Computed values

Q: What does r²SCANh give for Sb substituting for Si in ZnSiO3 [Ibam] (1 in 8)?
A: The calculated max. energy gap near EF is 1.923 eV, the calculated occupied-unoccupied gap is 1.912 eV, the M_tot per cell is 1 Bohr magnetons and the largest local magnetic moment (spin contribution) is 0.203 Bohr magnetons.

Q: What does HSE06 give for Ag-site Au (Au_Ag) (site 2 of 4) in Ag4HgGe2S7 [Cc, monoclinic] (1 of 8 replaced)?
A: The calculated max. energy gap near EF is 1.847 eV and the calculated occupied-unoccupied gap is 1.847 eV.

Task: estimate the PBEsol+U result for Ag-site Pb (Pb_Ag) in FrAg2CuSe2 [C2/m, monoclinic] (1 of 8 replaced).
Answer: calculated max. energy gap near EF 0.693 eV and calculated occupied-unoccupied gap 0.000 eV

Task: estimate the r²SCAN+D3(BJ) result for B substituting for P (site 4 of 4) in β-ZnP2 [P21/c] (1 in 16) (remark: doubtful: the moment doesn't fit the electron count, so bands are partly filled on this k-mesh).
Answer: calculated max. energy gap near EF 0.728 eV and calculated occupied-unoccupied gap 0.000 eV
Measurements on undoped ZnP2 (beta, monoclinic, P21/c) find a band gap of 1.6 eV (exciton optical spectroscopy).

Task: estimate the r2SCAN result for a neutral F interstitial (F_i) in RbLiSiF6 [P312, trigonal] (cell size N_atoms = 27).
Answer: calculated max. energy gap near EF 7.450 eV and calculated occupied-unoccupied gap 0.774 eV

Q: What does r2SCAN give for MgZnSn3O8 [Cm, monoclinic]?
A: The calculated max. energy gap near EF is 2.627 eV and the calculated occupied-unoccupied gap is 2.627 eV.

Task: estimate the M05-2X result for 2H-SnS2 [P-3m1, trigonal].
Answer: calculated max. energy gap near EF 4.539 eV and calculated occupied-unoccupied gap 4.539 eV
Experiment gives it a band gap of 2.22 eV (hexagonal, 300 K).

Q: What does HSE06@PBE give for rutile-type ZrO2?
A: The calculated max. energy gap near EF is 5.560 eV and the calculated occupied-unoccupied gap is 5.560 eV.
In experiments on ZrO2 (phase not stated), the band gap is 5.8 eV.

Q: What does HSE06 give for I substituting for S (site 3 of 5) in a sheet of Mo3S5Te (1 in 15) (remark: doubtful)?
A: The calculated max. energy gap near EF is 0.826 eV and the calculated occupied-unoccupied gap is 0.826 eV.

Q: What does GW (G0W0@r²SCAN) give for a neutral H-site vacancy (V_H) (6-fold site) in Cs2MgH4 [I4/mmm, tetragonal] (cell size N_atoms = 63)?
A: The calculated max. energy gap near EF is 2.609 eV and the calculated occupied-unoccupied gap is 1.869 eV.

Q: What does BEEF-vdW give for a neutral Sb-site vacancy (V_Sb) in RbSbO2 [C2/c, monoclinic] (cell size N_atoms = 32) (remark: doubtful)?
A: The calculated max. energy gap near EF is 1.325 eV.

Q: What does HSE06 give for a neutral In vacancy (site 1 of 8) in a sheet of In8TeS2Se5 (32-atom cell)?
A: The calculated max. energy gap near EF is 1.116 eV and the calculated occupied-unoccupied gap is 0.000 eV.

Task: estimate the r²SCAN50 result for Ag substituting for V in scheelite-type LuVO4 [I41/a] (1 in 4) (remark: doubtful).
Answer: calculated max. energy gap near EF 5.194 eV
As measured, undoped LuVO4 (I41/amd) has a band gap of 3.87 eV (luminescence excitation spectra).

Q: What does r2SCAN give for a neutral O-site vacancy (V_O) (next to 1 As and 2 Co) in CoAsO4 [Pnc2, orthorhombic] (cell size N_atoms = 48)?
A: The calculated max. energy gap near EF is 0.905 eV and the calculated occupied-unoccupied gap is 0.905 eV.

Task: estimate the r2SCAN result for MgCd2HgTe4 [P3m1, trigonal].
Answer: calculated max. energy gap near EF 0.750 eV and calculated occupied-unoccupied gap 0.750 eV

Task: estimate the HSE06+D3(BJ) result for neutral Hf on the Pt site (Hf_Pt) in Hf2PtS6 [P-3m1, trigonal] (cell size N_atoms = 36).
Answer: calculated max. energy gap near EF 1.478 eV and calculated occupied-unoccupied gap 1.478 eV